With PBE, we obtain for Li2PbAl [P4/mmm] an energy of formation of -0.15 eV/atom.
Calculations on SrNiInF7 [C2/c] with PBE+U yield an energy of formation of -3.06 eV/atom.
Calculations on In4SbBi3 [Pmma] (25% unlike-species pairs, Pmma ordering) with PET-OMAD-S (machine-learned potential) yield an energy of formation of -0.01 eV/atom.
Calculations on Y2LuScO6 [P3m1] (P3m1 order with 10% unlike pairs) with SevenNet-l3i5 (machine-learned potential) yield an energy of formation of -3.48 eV/atom.
Calculations on Au2ZnSiSe4 [I-4] with PET-OMat-S (machine-learned potential) yield an energy of formation of -0.26 eV/atom.
Calculations on Zr5HfN6 [Pmmm] with PBEsol yield an energy of formation of -1.97 eV/atom.
Calculations on ZrTiN2 [R-3m] with SevenNet-0 (machine-learned potential) yield an energy of formation of -1.71 eV/atom.
Calculations on AgBi2 [I4/mmm] with PET-MAD-S 1.6 (machine-learned potential) yield an energy of formation of 0.16 eV/atom.
Calculations on YTaO4 [Pmn21] with PBEsol yield an energy of formation of -3.15 eV/atom. As measured, YTaO4 (M' monoclinic, P2/c) has a formation enthalpy of -2067 kJ/mol, or -3.571 eV/atom (powder, 298 K, oxide melt solution calorimetry with literature oxide enthalpies).
Calculations on Sn2GeSiO8 [P2/m] with PBE (remark: doubtful: it includes the strain energy of another functional's geometry) yield an energy of formation of -1.76 eV/atom.
With MACE-MPA-0 (machine-learned potential), we obtain for Ba2BiTaO6 [C2/m] an energy of formation of -2.70 eV/atom.
Calculations on Nb2MoReS8 [Pmm2] with PBE+D3(BJ) yield an energy of formation of -1.05 eV/atom.
With PBEsol, we obtain for LuYAl2O6 [I-42m] an energy of formation of -3.42 eV/atom.
With PBEsol, we obtain for TiTaO4 [P-4m2] (remark: doubtful: it includes the strain energy of another functional's geometry) an energy of formation of -2.76 eV/atom.
Calculations on BaTiIr6Si4 [P6/mmm] with PBE (remark: doubtful: it includes the strain energy of another functional's geometry) yield an energy of formation of -0.46 eV/atom.
Calculations on Ta2ReMoP4 [P3m1] with r²SCAN yield an energy of formation of -0.69 eV/atom.
With PBE+D3, we obtain for Al4P3As [Cm] (remark: doubtful: it includes the strain energy of another functional's geometry) an energy of formation of -0.60 eV/atom.
With LDA, we obtain for a freestanding sheet of MoReTe4 (remark: doubtful: it includes the strain energy of another functional's geometry) an energy of formation of -0.04 eV/atom.
With r²SCAN, we obtain for SnGeO2 [Cm] (remark: doubtful: it includes the strain energy of another functional's geometry) an energy of formation of -1.16 eV/atom.
With PBEsol, we obtain for Ti3Nb3Al2C4 [P3m1] an energy of formation of -0.75 eV/atom.
Calculations on K2AgVS4 [Fddd] with TPSS (remark: doubtful: it includes the strain energy of another functional's geometry) yield an energy of formation of -0.93 eV/atom.
Calculations on Sr2HfTiO6 [I4/m] with PBEsol yield an energy of formation of -3.33 eV/atom.
With PBE, we obtain for FePt [Pm-3m] (remark: not the ground state; doubtful: it includes the strain energy of another functional's geometry) an energy of formation of -0.03 eV/atom. In the lab, FePt (P4/mmm) shows a formation enthalpy of -46 kJ/mol (high-temperature direct synthesis calorimetry).
With PBEsol, we obtain for PrLuAgZn [P4mm] (remark: doubtful) an energy of formation of -0.26 eV/atom.